vdW-DF-C09 run on Sr2ZnO2ClBr in I4mm finished: computed bandgap energy = 1.9 eV
GGA-PBEsol run on Ta2GaC MAX phase in P6_3/mmc, No. 194, ε = +2.4% along [1-100], all other strain components zero finished: lowest optical-branch frequency at the BZ center (negative for an imaginary mode) = 60.88 cm^-1
r²SCAN run on Ta8Ga in I4/mmm finished: formation energy = -0.1 eV per atom
LAK run on tetragonal Ag1 Cd2 Pt1 in P4/mmm, No. 123 (remark: doubtful) finished: mean Fermi velocity ⟨v_F⟩ = 9.973 10⁵ m/s
PBEsol+DMFT run on monoclinic Au6 Co1 Fe2 Zr3 in C2/m, No. 12 finished: maximum dynamically screened moment of a d shell in the paramagnetic state = 0.274 μ_B, largest equal-time local magnetic moment of any d shell = 1.869 μ_B, QP mass enhancement = 1.182
HSE run on TaWRu4Ag2 in C2/m finished: atomic volume = 15 Å^3/atom
DFT-LDA run on rhombohedral Ga1 Sb3 Se4 Te2 in R3m, No. 160 finished: atomic volume = 26 Å^3/atom
r2SCAN+SOC run on monoclinic C2 Nb1 Ti3 in Pm, No. 6 finished: mean density of states in a window of roughly ±0.2 eV centred on E_F = 0.685 states/eV per atom
BEEF-vdW run on In8N5P3 in P3m1 finished: atomic volume = 20 Å^3/atom
HSE run on chalcopyrite CuBS2 finished: computed bandgap energy = 2.8 eV; vs expt.: optical gap 3.61 eV (at an unstated temperature, by diffuse reflectance, on a powder)
GGA-PBEsol run on breithauptite (NiSb) in P63/mmc finished: mean density of states in a window of roughly ±0.2 eV centred on E_F = 0.520 states/eV per atom, mean Fermi velocity ⟨v_F⟩ = 6.572 10⁵ m/s
PBEsol0 run on trigonal Ir1 K1 Se2 in P-3m1, No. 164 finished: atomic volume = 22 Å^3/atom
PET-OMat-S (machine-learned potential) run on rhombohedral P1 Rh4 Si1 in R-3m, No. 166 finished: elastic modulus C44 = 121.0 GPa, VRH Poisson's ratio = 0.357, polycrystalline longitudinal sound velocity = 5.870 km s⁻¹, polycrystalline transverse sound velocity = 2.767 km s⁻¹, θ_D from elastic constants = 380.5 K
r²SCAN run on TiHg2Cu3 in P-3m1 finished: atomic volume = 15 Å^3/atom
PET-MAD-S 1.6+D3(BJ) (machine-learned potential) run on tetragonal ordered AlP0.5As0.5 in P-4m2, No. 115, -3% biaxial strain in (110), no Poisson relaxation finished: strain energy = 21.83 meV per atom, mean in-plane stress (negative in compression) = -5.852 GPa
GGA-PBEsol run on orthorhombic Be2 S1 Se2 Zn1 in Cmc2_1, No. 36 finished: compression modulus = 79 GPa
GGA-PBEsol run on tetragonal Cs2 Se4 Ta1 Tl1 in I-42m, No. 121 finished: formation energy = -0.9 eV per atom
HSE06+D3 run on trigonal Hf1 I6 Ru1 in P-31m, No. 162 finished: atomic volume = 38 Å^3/atom
PET-OMat-S (machine-learned potential) run on cubic Co1 Ni7 in Fm-3m, No. 225 finished: atomic volume = 11 Å^3/atom
HSE12 run on B2 TiRu finished: computed bandgap energy = 0.0 eV; vs expt.: band gap 0 eV (B2, a metal, no gap)
r2SCAN+rVV10 run on orthorhombic Pb1 Se1 Sn1 Te1 in Amm2, No. 38 finished: atomic volume = 30 Å^3/atom
r²SCAN run on Ta3Mo5 in Cmmm finished: atomic volume = 16 Å^3/atom
r2SCAN0 run on CdZn3S3Te in P3m1 finished: computed lowest direct band-gap energy E_dir = 2.085 eV
r²SCAN run on Ca2MgNP in P4/mmm finished: ρ = 2.654 g/cc, average nearest-neighbour interatomic distance = 2.407 Å, cell parameter a = 4.764 Å, lattice constant c = 4.119 Å, average of the 12 shortest interatomic distances from the P site = 3.222 Å
r²SCAN run on BaPb2V6O18 in C2 finished: atomic volume = 15 Å^3/atom
PET-OMAD-S (machine-learned potential) run on tetragonal ordered CsSrP0.5As0.5 in P4mm, No. 99 finished: atomic volume = 39 Å^3/atom
DSH run on tetragonal ordered Cs0.5RbK0.5S in P-4m2, No. 115, +1.2% [100] uniaxial strain finished: computed lowest direct band-gap energy E_dir = 4.425 eV
r2SCAN+D3(BJ) run on monoclinic In2 S4 Te1 in C2/m, No. 12, -2.25% biaxial strain parallel to (001) finished: strain energy = 4.124 meV per atom, mean in-plane stress (negative in compression) = -1.149 GPa
GGA-PBEsol run on monoclinic Ge1 N2 O1 Si1 in Cc, No. 9 finished: computed lowest direct band-gap energy E_dir = 3.830 eV
PET-MAD-S 1.6 (machine-learned potential) run on tetragonal In1 Nb2 Ru3 in P4/mmm, No. 123 finished: elastic modulus C44 = 64.13 GPa, VRH Poisson's ratio = 0.323, polycrystalline longitudinal sound velocity = 5.085 km s⁻¹, polycrystalline transverse sound velocity = 2.602 km s⁻¹, θ_D from elastic constants = 342.2 K
r²SCAN run on orthorhombic ordered Sr0.5Ca0.5Mg2GaSn in Amm2, No. 38 finished: lowest optical-branch frequency at the BZ center (negative for an imaginary mode) = 75.07 cm^-1
OFR2 run on hexagonal Al2 Co3 La1 in P6/mmm, No. 191 finished: mean density of states in a window of roughly ±0.4 eV centred on E_F = 0.938 states/eV per atom, spin polarisation in the vicinity of the Fermi level = -38.65 %, max. atomic spin moment m_s = 0.449 μ_B